First-principles data

crystal	space group	experiment	functional	E_f [eV per atom]
Fe2Ni7	P-31m	-	r²SCAN	0.0
barium ruthenium oxide BaRuO4	P21/c	-	r²SCAN	-1.8
chalcopyrite BeGeP2	-	-	r2SCAN+rVV10	-0.3
CaGeN	P4/nmm	-	r2SCAN+rVV10	-0.8
calcium iron titanium oxide CaFe3Ti4O12	Im-3	-	r2SCAN+U	-2.8
MnP-type PtGe	-	formation enthalpy -90.79 kJ/mol (direct synthesis calorimetry)	r²SCAN	-0.5
β-Bi2O3	-	Bi2O3 (P21/c): formation enthalpy -137.1 kcal/mol (291 K)	r²SCAN	-1.3
palmierite-type Sr3P2O8	-	formation enthalpy -985.4 kcal/mol, or -3.287 eV/atom (298 K)	r²SCAN	-3.2
cubic AlLaO3	Pm-3m	AlLaO3 (perovskite, R-3c): formation enthalpy -1801.6 kJ/mol (298 K)	HSE06	-3.4
spinel MgY2S4	-	-	r2SCAN+rVV10	-2.2
LaHf3N4	R-3m	-	r²SCAN	-1.8
RaBiO2I	Cmcm	-	r2SCAN+rVV10	-2.0